Simulation summary

Crystal	Symmetry	Case	Theory	Remark	Result	expt.
cubic MgPtIn	F-43m, No. 216	(1 1 1) surface	r2SCAN meta-GGA	-	r2SCAN molecular adsorption energy of H2O -0.81 eV	-
orthorhombic Rb2ZrO3	Pnma, No. 62	-	r²SCAN+rVV10	-	calculated energy gap 4.3 eV	-
monoclinic FeSbTe	P2_1/c, No. 14	(0 0 1) surface	r2SCAN meta-GGA	-	γ_surf 0.5 J/m^2	-
monoclinic Pb5Zr4TiO15	Cm, No. 8	-	HSE06 with spin-orbit coupling	-	calculated energy gap 3.8 eV	-
tetragonal NaZn12	I4/mmm, No. 139	-	r2SCAN meta-GGA	-	calculated energy gap 0.0 eV	-
orthorhombic Hf7Au10	Cmce, No. 64	-	r2SCAN meta-GGA	-	formation energy from the elements -0.6 eV atom⁻¹	-
Mg3Sb2	P-3m1	-	r²SCAN+rVV10	-	modulus of rigidity 21 GPa; modulus of elasticity 54 GPa	shear modulus = 15.7 GPa (resonant ultrasound spectroscopy), Young's modulus = 41 GPa (approximate value)
monoclinic LaYO2(O2)	Cm, No. 8	-	DD-r²SCANH with spin-orbit coupling	-	DD-r2SCANH minimum direct gap minus fundamental gap 0.04 eV	-
monoclinic YZr5N6	C2/m, No. 12	-	r2SCAN meta-GGA	-	formation energy from the elements -1.9 eV atom⁻¹	-
orthorhombic LiRu3Al4	Pmmm, No. 47	(0 0 1) surface	r2SCAN meta-GGA	-	work function 3.1 eV	-
Hf2SiAsTe2	P-4m2	-	r²SCAN+rVV10	-	mass density 8.63 g/cc; E_coh 5.22 eV atom⁻¹; DOS at the Fermi level 0.21 per eV per atom	-
Ca3SiO5	P63mc	-	r²SCAN+U, scaled to measurement	-	Eem(Mn²⁺) from r²SCAN+U 1.78 eV	-
tetragonal LiIrSn4	I4/mcm, No. 140	-	r2SCAN meta-GGA	-	formation energy from the elements -0.3 eV atom⁻¹	-
hexagonal Hf3GeN2	P6_3/mmc, No. 194	-	r2SCAN meta-GGA	-	mean atomic volume 14 A^3/atom	-
hexagonal Er2Rh9B6	P6/mmm, No. 191	-	r2SCAN meta-GGA	-	formation energy from the elements -0.7 eV atom⁻¹	-
triclinic La8V7WO32	P1, No. 1	(1 0 0) surface	DFT (PBEsol)	may be polar	γ_surf 0.5 J/m^2	-
monoclinic Zr6N5	C2/m, No. 12	-	r2SCAN meta-GGA	-	formation energy from the elements -1.8 eV atom⁻¹	-
triclinic LiAg5Cd4	P-1, No. 2	-	r2SCAN meta-GGA	-	mean atomic volume 18 A^3/atom	-
trigonal Sr9Sn3O2	P-3m1, No. 164	(11-20) surface	r2SCAN meta-GGA	-	γ_surf 0.6 J/m^2	-
tetragonal Sc4CoRu3	I4/mmm, No. 139	(1 0 5) surface	r2SCAN meta-GGA	-	γ_surf 2.0 J/m^2	-
CdAlSbS	R3m	(11-20) surface	band alignment in G0W0 (on r²SCAN's bands)	-	E_vac − E_VBM at the G0W0 level 5.84 eV; EA (G0W0, most stable surface) 4.54 eV	-
Ba5Sb2O2	C2/m	-	r2SCAN meta-GGA	-	calculated energy gap 0.2 eV	-
LiSrAlF6	P-31c	-	G0W0 from r²SCAN	-	calculated G0W0 band gap 12.66 eV	optical gap = 10.4 eV (optical absorption edge)
rhombohedral KInCr2O8	R-3, No. 148	(0001) surface	band alignment (HSE06, as a correction to r²SCAN+rVV10)	-	lower of the HSE06 electron and hole injection barriers from CdTe 0.34 eV; hole barrier height Φh from CdTe (HSE06, most stable facet) 2.14 eV; electron injection barrier from CdTe at the most stable face (HSE06) 0.34 eV	-
epsilon-Ti2N	P42/mnm	-	r2SCAN meta-GGA	-	min. optical phonon freq. (Γ point) 81 cm^-1; highest Γ-point phonon frequency without LO–TO splitting 643 cm^-1	-
cubic CaY2O4	Fd-3m, No. 227	(3 1 1) surface	r2SCAN meta-GGA	-	γ_surf 1.4 J/m^2	-
rhombohedral Zr7GeO8Se8	R3, No. 146	-	r²SCANh	-	magnetization M 0.0 μ_B/atom	-
LaAg3S3	R-3	carriers: electrons	HSE06 hybrid DFT	-	HSE06 electron effective mass along the lightest direction 0.24 m_0; HSE06 electron effective mass along the heaviest direction 0.31 m_0; assured conduction-band density of states effective mass at the HSE06 level 0.27 m_0; HSE06 Fermi surface complexity factor for electrons 1; assured Fermi surface complexity factor for electrons from HSE06 1; minimum same-k energy spacing from the lowest conduction band to the next near the conduction band minimum in HSE06 1.38 eV	-
monoclinic La3Cu2In3	C2/m, No. 12	-	r²SCAN+rVV10	-	modulus of rigidity 22 GPa; modulus of elasticity 58 GPa	-
Pt5AgSi	P4/mmm	-	DFT (PBEsol)	-	mean atomic volume 15 A^3/atom	-
Pd	-	-	r2SCAN meta-GGA	-	mass density 11.78 g/cc; decomposition energy (negative if stable) 1 meV atom⁻¹; E_coh 4.09 eV atom⁻¹; DOS at the Fermi level 1.38 per eV per atom	density = 12 g/cm³ (at STP), cohesive energy = 376 kJ/mol (0 K)
rhombohedral TiNbC2	R-3m, No. 166	-	r2SCAN meta-GGA	-	modulus of rigidity 210 GPa; modulus of elasticity 507 GPa	-